DFT results

| Compound | Symmetry | System | Functional | Result | measured |
|---|---|---|---|---|---|
| Na$_{2}$H$_{6}$PtO$_{6}$ | P$\bar{3}$, #147 | - | HSE06+D3 | density 4.338 g/cm³; mean distance to the nearest neighbour 1.222 Å; lattice constant a 5.779 Å; lattice constant c 4.541 Å; mean distance from Na to its 6 nearest neighbours 2.366 Å | a = 5.831, c = 4.755 Å (diffraction) |
| As$_{4}$SeS$_{3}$Cl$_{4}$ | Cm, #8 | - | r2SCAN+D3(BJ) | density 3.451 g/cm³; mean distance to the nearest neighbour 2.361 Å; lattice constant a 12.08 Å; lattice constant b 7.478 Å; lattice constant c 8.890 Å; β of the conventional cell 132.3 ° | - |
| rock-salt SrO | - | +1.2% biaxial strain in the (110) plane | r2SCAN meta-GGA | density 4.900 g/cm³; mean distance to the nearest neighbour 2.591 Å; shortest distance from O to its first shell of neighbours 2.591 Å; longest distance from O to its first shell of neighbours 2.616 Å; strain normal to the (110) plane -0.731 % | unstrained SrO (cubic, Fm-3m): density = 4.99 g/cm³ (single crystal, 300 K) |
| Sc6Li2CdGa3 | Immm | - | r2SCAN meta-GGA | density 4.296 g/cm³; mean distance to the nearest neighbour 2.893 Å; lattice constant a 4.788 Å; lattice constant b 6.785 Å; lattice constant c 14.40 Å; mean distance from Cd to its 8 nearest neighbours 2.950 Å | - |
| ordered ZnS₀.₂₅Se₀.₂₅Te₀.₅ | P3m1, #156 | - | r2SCAN meta-GGA | density 5.256 g/cm³; mean distance to the nearest neighbour 2.480 Å; lattice constant a 4.118 Å; lattice constant c 13.51 Å; mean distance from the Zn site to its 4 nearest neighbours 2.529 Å | - |
| Ga$_{2}$PAs | Pmc2$_{1}$, #26 | - | r2SCAN meta-GGA | density 4.747 g/cm³; mean distance to the nearest neighbour 2.383 Å; lattice constant a 3.915 Å; lattice constant b 6.785 Å; lattice constant c 6.460 Å; mean distance from P to its 4 nearest neighbours 2.371 Å | - |
| TaIrNiAl | R3m, #160 | - | DFT (PBEsol) | density 13.44 g/cm³; mean distance to the nearest neighbour 2.562 Å; lattice constant a 4.260 Å; lattice constant c 10.82 Å; mean distance from the Ni site to its 8 nearest neighbours 2.645 Å | - |
| CuGaSiO4 | Imma | - | r2SCAN meta-GGA | density 5.527 g/cm³; mean distance to the nearest neighbour 1.747 Å; lattice constant a 5.538 Å; lattice constant b 6.244 Å; lattice constant c 7.832 Å; mean distance from the Ga site to its 6 nearest neighbours 2.047 Å | - |
| NiTa$_{2}$S$_{2}$O$_{4}$ | Cm, #8 | - | r2SCAN meta-GGA | density 7.047 g/cm³; mean distance to the nearest neighbour 2.043 Å; lattice constant a 8.320 Å; lattice constant b 6.621 Å; lattice constant c 9.392 Å; β of the conventional cell 91.44 ° | - |
| Lu$_{10}$PN | P2/m, #10 | - | DFT (PBEsol) | density 10.09 g/cm³; mean distance to the nearest neighbour 2.884 Å; lattice constant a 6.065 Å; lattice constant b 3.441 Å; lattice constant c 14.31 Å; β of the conventional cell 98.42 ° | - |
| Mg$_{5}$CdHfO$_{8}$ | Immm, #71 | - | r2SCAN meta-GGA | density 5.400 g/cm³; mean distance to the nearest neighbour 2.115 Å; lattice constant a 6.122 Å; lattice constant b 6.224 Å; lattice constant c 8.721 Å; mean distance from Mg to its 6 nearest neighbours 2.166 Å | - |
| Fr$_{2}$K$_{2}$BrCl$_{3}$ | Pm, #6 | - | r2SCAN meta-GGA | density 3.756 g/cm³; mean distance to the nearest neighbour 3.298 Å; lattice constant a 8.245 Å; lattice constant b 4.756 Å; lattice constant c 8.468 Å; β of the conventional cell 108.9 ° | - |